First-principles data

| Compound | Space group | Case | Functional | Remark | Result | expt. |
|---|---|---|---|---|---|---|
| Cu2GaAlSe4 | I-4 | - | DFT-PBE | - | calculated lowest direct band-gap energy E_dir 0.546 eV | - |
| RuAg | Cmmm | same cell size and shape as CoAg | DFT-PBEsol | - | avg. NN distance rNN 2.609 Å; Ru-site bond length averaged over the 14 nearest neighbours 2.802 Å | - |
| TiCo6Ge6 | P6/mmm | - | DFT-PBE | - | mean density of states in a window of roughly ±0.4 eV centred on EF 0.776 states/eV per atom | - |
| tetragonal tungstic oxide | P4/nmm | - | DFT (LDA) | - | calculated bandgap energy 0.52 eV | WO3 (γ, monoclinic I): band gap 2.6 eV (298 K) |
| YGaAlN3 | Cc | - | PET-OMAD-S (machine-learned potential) | - | mean atomic volume 12.7 Å^3/atom | - |
| ZrWB4 | P-6m2 | +3.6% shear, axes [1-100] and [0001] | DFT-PBE | - | mean density of states in a window of roughly ±0.4 eV centred on EF 0.192 states/eV per atom; total energy per atom referenced to zero strain 7.893 meV/atom; tangential stress 6.796 GPa | - |
| ordered HgSe0.5Te0.5 | R3m | - | DFT-PBE | - | mean atomic volume 33.7 Å^3/atom | - |
| WTiO4 | Pmn2_1 | (001) biaxial strain, ε = -2% | DFT-r2SCAN | - | calculated bandgap energy 0.00 eV | - |
| ordered In0.5Ga0.5N | P3m1 | - | DFT-PBE | - | mean atomic volume 13.9 Å^3/atom | - |
| cubic Laves phase LuAl2 | Fd-3m | - | DFT-r2SCAN | without LO-TO splitting | highest-frequency Γ mode without LO–TO splitting 430 cm⁻¹ | - |
| Rb2MnTe2 | Ibam | +3% shear, axes [001] and [100] | DFT-PBEsol | - | net spin moment 1.00 μB per atom | - |
| RbYV2O6 | P4/mmm | - | PET-OMat-S (machine-learned potential) | - | shear modulus (VRH average) 87.77 GPa; Young's modulus (Voigt–Reuss–Hill average) 223.9 GPa; C11 248.6 GPa; C12 115.4 GPa; C13 103.2 GPa; C33 373.1 GPa | - |
| Tl2CrMnCl6 | P4/mmm | [100] axis strained uniaxially by -3% | DFT-PBE | - | mean density of states in a window of roughly ±0.2 eV centred on EF 0.100 states/eV per atom; spin polarization around the Fermi energy 91.86 %; highest spin moment of any atom 4.333 Bohr magnetons; total energy per atom referenced to zero strain 4.497 meV/atom; uniaxial stress σ (positive in tension) -1.801 GPa | - |
| AgVO2F2 | P2_1/m | - | DFT-r2SCAN | - | highest spin moment of any atom 0.000 Bohr magnetons | - |
| ordered CuCl0.25I0.75 | Cm | P = 0.5 GPa | DFT (LDA) | - | mean atomic volume 23.7 Å^3/atom | - |
| Ba2GaSbO6 | P4/mmm | - | DFT-PBEsol | - | formation energy from the elements -2.24 eV per atom | - |
| WMoS3Se | - | sheet | GLLB-SC | - | calculated lowest direct band-gap energy E_dir 2.255 eV | - |
| wurtzite AlN | P63mc | +1% uniaxial strain along [0001] | PBE0 | - | calculated bandgap energy 6.27 eV | unstrained AlN (2H, P63mc): band gap 6.2 eV (300 K) |
| ordered SnS1.5Se0.5 | Imm2 | - | PET-OMAD-S (machine-learned potential) | - | mean atomic volume 23.7 Å^3/atom | - |
| HfPtSe4 | P2/m | - | PET-OMAD-S (machine-learned potential) | doubtful: it includes the strain energy of another functional's geometry | formation energy from the elements -0.77 eV per atom | - |
| CaHgSnSe3 | P-6 | - | DFT-PBE | - | mean atomic volume 35.0 Å^3/atom | - |
| ilmenite-type LiNbO3 | R-3 | -0.75% biaxial strain in the (0001) plane | PET-OMAD-S (machine-learned potential) | - | mean atomic volume 10.9 Å^3/atom | unstrained LiNbO3 (R-3): volume 11.26 Å³/atom (diffraction) |
| HfPtS2Se2 | Pm | [010] axis strained uniaxially by -1% | DFT-PBEsol | - | calculated bandgap energy 0.33 eV | - |
| SnSi2CGe2 | I-4m2 | (001) biaxial strain, ε = +1.6% | DFT-PBEsol | - | mean biaxial stress (tension positive) 1.391 GPa | - |
| CaCdO2 | P4/mmm | (001) biaxial strain, ε = +1.2% | HSE06@PBE | - | calculated bandgap energy 1.56 eV | unstrained Cd0.5Ca0.5O (alloy, Fm-3m): optical gap 2.83 eV |
| ordered Si0.5Ge0.5 | R-3m | - | GFN1-xTB (tight binding) | - | C44 36.06 GPa; Poisson's ratio (Hill) 0.281; empirical Vickers hardness estimate 6.045 GPa; longitudinal wave velocity of the polycrystalline aggregate 6.021 km/s; vt (polycrystal) 3.320 km/s; Debye temperature from elastic wave velocities 387.2 K | - |
| Mo | Fm-3m | - | DFT (LDA) | - | mean density of states in a window of roughly ±0.2 eV centred on EF 1.218 states/eV per atom; average Fermi velocity 5.698 10⁵ m/s | - |
| ZrNiCu | P-62m | [1-100] axis strained uniaxially by -0.75% | DFT (LDA) | - | mean density of states in a window of roughly ±0.2 eV centred on EF 0.752 states/eV per atom | - |
| ScIn2Al2N5 | R3m | - | DFT-PBEsol | - | CBM effective mass 0.20 m_0 | - |
| PtNi3 | Cmmm | - | DFT-PBE | - | distance from Pt to its farthest first-shell neighbor 2.641 Å | - |
| Heusler YAu2In | - | - | DFT-PBE | - | calculated bandgap energy 0.00 eV | - |
| MoO3 | - | sheet | DFT (LDA) | - | VBM depth below vacuum 8.74 eV | - |